According to SOGGA, BaSi6 (Cmcm) has a DOS near EF (about ±0.4 eV) of 0.348 states/eV per atom. At the r2SCAN meta-GGA level, corundum-type V2O3 (R-3c) shows an atomic volume of 10.1 Å³ per atom. In the lab, it shows a volume of 9.91 Å³/atom (diffraction). At the rev-vdW-DF2 level, a neutral Al-on-Cu antisite defect (site 2 of 3) in ordered Ta0.5Nb0.5CuAl (Amm2) (36-atom supercell, elemental reference states) (remark: doubtful: it includes the strain energy of another functional's geometry) shows a ΔEf of 0.05 eV. According to HSE06+D3, a freestanding sheet of CuC4N2H4Cl2 (C2/m) (layer number N = 1) has a magnetic moment per atom of 0.08 μB/atom. At the DFT-LDA level, the (110) CsCl-type OsAl surface (film thickness 12.7 Å) shows a DOS near EF (about ±0.2 eV) of 0.859 states/eV per atom. At the DFT (PBEsol) level, the (110) TiNiCuAl surface (F-43m) (film thickness 10.4 Å) shows a DOS near EF (about ±0.2 eV) of 0.669 states/eV per atom. At the DD-RSH-CAM level, a neutral N vacancy (4-fold site) in BaTiN2 (P4/nmm) (32-atom cell) (remark: doubtful: the moment doesn't fit the electron count, so bands are partly filled on this k-mesh) shows a calculated largest spacing between adjacent energy levels near the Fermi level of 0.503 eV, a calculated ε(lowest unoccupied) − ε(highest occupied) of 0.000 eV, a net spin magnetisation per cell of 0.500 Bohr magnetons and a largest local magnetic moment (spin contribution) of 0.071 Bohr magnetons. According to HSE12s, the (010) ordered Mg0.2Cd0.8Se surface (Cm) (film thickness 4.3 Å) has a calculated E_gap of 3.00 eV. At the DFT (PBEsol) level, Sr2Rh5Sb4 (Fmmm) shows a DOS near EF (about ±0.4 eV) of 0.544 states/eV per atom. According to DFT-LDA, Ir27AuRh4 (Cmmm) has a DOS near EF (about ±0.4 eV) of 1.014 states/eV per atom. At the r2SCAN meta-GGA level, Sr2TeSeV4O16 (C2/m) shows a median optical transition energy E_med of 5.838 eV. At the HSE06 hybrid DFT level, Ge replacing Si (next to 2 Si) in Y3Si4 (Cmcm) (sublattice concentration 1/16) shows a DOS near EF (about ±0.4 eV) of 0.285 states/eV per atom. At the r2SCAN+SOC level, the (10-11) RuRh4 surface (R-3m) (film thickness 4.6 Å) shows a surface energy σ of 2.65 J m-2. According to DFT (PBEsol), Sr2CaInN (P4/mmm) has a DOS near EF (about ±0.4 eV) of 0.852 states/eV per atom. At the optB88-vdW level, ScHfZnIn (P4mm) (remark: doubtful: it includes the strain energy of another functional's geometry) shows a ΔHf of -0.26 eV per atom. According to HSE06 hybrid DFT, the (001) surface of Al2GeO5 (Cmcm) (9.4 Å film) has an average nearest-neighbour interatomic distance of 1.776 Å, a film thickness t from the outermost nuclear positions of 7.617 Å and a minimum distance between any two atoms of 1.694 Å. According to r2SCAN+SOC, Au substituting for W in WAs2 (C2/m) (1 in 12) (remark: doubtful: it includes the strain energy of another functional's geometry) has a substitution energy E_sub of 1.82 eV. At the r2SCAN-L level, B replacing C (site 2 of 5) in Si8C7Ge (Pmm2) (sublattice concentration 1/14) (remark: doubtful: it includes the strain energy of another functional's geometry) shows a substitution energy E_sub of 0.14 eV. According to MS2, a freestanding sheet of PoBiBr (P3m1) (3-layer) has a calculated E_gap of 0.00 eV. At the HSE06 hybrid DFT level, the (0001) Sc3Ga surface (P6_3/mmc) (film thickness 9.8 Å) (remark: doubtful: it includes the strain energy of another functional's geometry) shows a surface energy σ of 1.23 J m-2. According to GFN1-xTB (tight binding), a neutral Si-on-Ge antisite defect in GeSi5 (P2/c) (calculated in a cell of 48 atoms) has a calculated largest spacing between adjacent energy levels near the Fermi level of 0.371 eV and a calculated ε(lowest unoccupied) − ε(highest occupied) of 0.371 eV. At the r2SCAN+SOC level, Zn substituting for Sn (site 1 of 2) in TiPt12Sn3 (P4/mmm) (1 in 6) shows a DOS near EF (about ±0.4 eV) of 0.394 states/eV per atom. At the GLLB-SC level, SrPb2Te3 (C2/m) (remark: doubtful) shows a harmonic average of the effective mass of holes over crystal directions of 0.227 mₑ. At the r2SCAN+SOC level, the (001) Ba4AgGe surface (C2/c) (film thickness 12.3 Å) (remark: doubtful: it includes the strain energy of another functional's geometry) shows a surface energy σ of 0.43 J m-2.